DFT results

With PBEsol, we obtain for Ti2C [Fd-3m] a Poisson's ratio (Hill average) of 0.261, a longitudinal speed of sound in a polycrystal of 7.567 km/s, a transverse speed of sound in a polycrystal of 4.306 km/s and an elastic Debye temperature of 605.7 K.
Calculations on Cs2SeI4 [I4/mmm] with r2SCAN+D4 yield a lowest optical phonon at the zone centre (negative if imaginary) of 13.22 cm⁻¹, a mean electronic relative permittivity of 3.692 and a long-wavelength refractive index (mean over directions) of 1.921.
With BEEF-vdW, we obtain for AgAlS2 [P-4m2] a calculated smallest direct gap of 1.670 eV. When AgAlS2 (chalcopyrite, I-42d) is measured, the band gap is 3.13 eV.
Calculations on Ir5Ru [P4/mmm] with TASK yield a density of states within about 0.2 eV of the Fermi level of 0.874 states/eV per atom.
Calculations on Hf4GaAlN2 [P-6m2] with PET-MAD-S 1.6 (machine-learned potential) yield a volume of 15.6 Å³/atom.
With PBEsol, we obtain for wurtzite GaN [P63mc] a volume of 11.4 Å³/atom. Measurements on GaN (P63mc) find a volume of 11.52 Å³/atom (diffraction).
With HSE06, we obtain for Pt3P2 [P-4m2] a volume of 15.4 Å³/atom.
Calculations on YV2Ge2 [I4/mmm] with PBEsol+DMFT yield a largest lasting moment of a d shell in the paramagnet of 0.228 μB, a largest instantaneous moment of a d shell of 1.887 μB and a mass enhancement of the quasiparticles of 1.264.